DFT results

Au2O8Pd5 [No. 43] by DFT (r2SCAN) => ΔEf -0.4 eV per atom
B2MoS4 [No. 166] by r2SCAN+rVV10 => average volume per atom 16 Å³/atom
Ba2Re2O9 [P4/nmm] by DFT-PBEsol => magnetic moment per atom 0.0 μ_B/atom
GdAu3O6 [I41/a] by hybrid DFT (HSE06) => calculated electronic band gap 3.0 eV
FOY [No. 61], temperature: 300 by Boltzmann equation in r2SCAN => lattice thermal conductivity (κxx + κyy + κzz)/3 at room temperature in r2SCAN 5.61 W/(m K), minimum over directions of the lattice thermal conductivity κl at room temperature from r2SCAN Boltzmann transport 4.10 W/(m K), κph anisotropy ratio (max/min, 300 K, r2SCAN-BTE) 1.64, mean fractional phonon linewidth ⟨Γ/ω⟩ at room temperature from r²SCAN 2.3 %, off-diagonal share of the lattice thermal conductivity at room temperature from r2SCAN Boltzmann transport 8.59 %
CuGaTe4Zn2 [No. 82] by DFT (r2SCAN) => ΔEf -0.5 eV per atom
Mg3AuGa3 [C2/m] by DFT (r2SCAN) => magnetic moment per atom 0.0 μ_B/atom
GeHg2Te4 [No. 82] by DFT (r2SCAN) => calculated direct gap Eg^dir 0.43 eV [expt.: band gap 0.4 eV (polycrystal, Goldsmid-Sharp estimate from the measured Seebeck maximum)]
Ag2CaO4 [No. 88] by DFT (r2SCAN) => ΔEf -1.1 eV per atom
Sm8Bi [I4/mmm] by r2SCAN+rVV10 => average volume per atom 32 Å³/atom
As4Ge3 [No. 121] by hybrid DFT (HSE06) => calculated direct gap Eg^dir 0.56 eV
Cu2GeO3 [No. 40] by hybrid DFT (HSE06) => calculated electronic band gap 2.4 eV